DFT results

- tetragonal Zr3Te2 [I4/mmm, no. 139], +3% biaxial strain in the (001) plane: r²SCAN+D3(BJ) relative change in the (001) interplanar spacing -2.036 %
- trigonal Rh4NiCu [P3m1, no. 156]: PET-OMat-S (machine-learned potential) average volume per atom 13.4 Å³ per atom
- Ru2Sb3 [R-3c]: HSE06 computed band gap 0.00 eV
- tetragonal Zr4MoC4 [I4/m, no. 87]: PET-OMat-S (machine-learned potential) (remark: without LO-TO splitting) highest phonon wavenumber at q = 0 (without LO–TO splitting) 664 cm^-1
- hexagonal Ga4SiC4 [P6_3mc, no. 186], on the lattice of Al4SiC4: r2SCAN G_Hill 136.1 GPa, Young's modulus E in the Hill approximation 337.5 GPa, elastic modulus C11 416.5 GPa, elastic modulus C12 147.1 GPa, elastic modulus C13 92.29 GPa
- tetragonal TaCuGa2 [P4/mmm, no. 123]: HSE06 average volume per atom 14.7 Å³ per atom
- cubic CsNbN2 [Fd-3m, no. 227]: HSE06 cell parameter a 8.858 Å, density ρ 4.851 g/cm3, mean distance to the closest neighbouring atom 2.357 Å; vs experiment: a = 8.74 Å (single crystal, single-crystal X-ray diffraction)
- hexagonal Y2Co6Al3B [P-6m2, no. 187]: PBEsol average volume per atom 13.4 Å³ per atom
- rhombohedral TaTe2 [R-3m, no. 166]: optB88-vdW bulk elastic modulus 32 GPa
- orthorhombic Cu3AsS2Se2 [Fmm2, no. 42], +0.8% biaxial strain in the (100) plane: PBEsol average volume per atom 19.5 Å³ per atom
- Hf5Os4Co [P4/mmm]: r2SCAN computed band gap 0.00 eV
- monoclinic SiSSe [P2_1/c, no. 14], +2% uniaxial strain along [001], other dimensions held: rev-vdW-DF2 lowest photon energy hν with α ≥ 10 μm⁻¹ 3.164 eV, 589 nm reflectivity 21.57 %, real part of the complex refractive index at 589 nm 2.735, 589 nm extinction coefficient 0.000, real part of the complex refractive index at 193 nm 2.435, 193 nm extinction coefficient 1.797